First-principles data

Crystal  Space group  Functional  Result  experimental value
(112) TaMnN₂ surface  Cmcm  r²SCAN+rVV10  surface energy 2.29 J/m²  -
InSb-IV  Cmcm  r²SCAN+rVV10  average volume per atom 27.9 Å³ per atom  InSb (F-43m): volume 33.85 Å³/atom (diffraction)
Ga₃Tl₂Hf₁₀C₆  P-6m2  r2SCAN  ΔH_f -0.82 eV atom⁻¹  -
Pt₄V  I4/m  PBEsol  compression modulus 283 GPa  -
Ta₂SrO₆  Aea2  HSE06  static dielectric constant κ 13.9  Ta2SrO6 (phase not stated): static permittivity 110
Cs₃SeS₄  P-1  r²SCAN+rVV10  average volume per atom 36.9 Å³ per atom  -
Ti₂N  Fd-3m  r2SCAN  density 4.92 g cm⁻³; formation energy with respect to competing phases 90 meV per atom; E_coh 6.09 eV atom⁻¹; N(E_F) 0.76 per eV per atom  Ti2N (P42/mnm): density 4.913 g/cm³ (X-ray density)
Mg₃₂OTe₃₁  P-43m  r²SCAN+rVV10  shear modulus of elasticity 14 GPa; elastic modulus (E) 36 GPa  -